- gamma-Si₃N₄: DFT (PBEsol) ΔHf -1.18 eV atom⁻¹ [expt.: formation enthalpy = -776 kJ/mol (powder, oxide melt drop solution calorimetry)]
- Ge₃Si₃N₈ in C2, +1.6% [001] uniaxial strain: MACE-MPA-0 (machine-learned potential) volume 10.8 Å^3/atom
- V₄Co₁₁Si₅ in R3̄m: DFT (PBE) ΔHf -0.40 eV atom⁻¹
- CuZr in Pm3̄m, under biaxial strain of +3% in the (111) plane: DFT (PBE) (remark: doubtful) magnetization M 0.23 μB/atom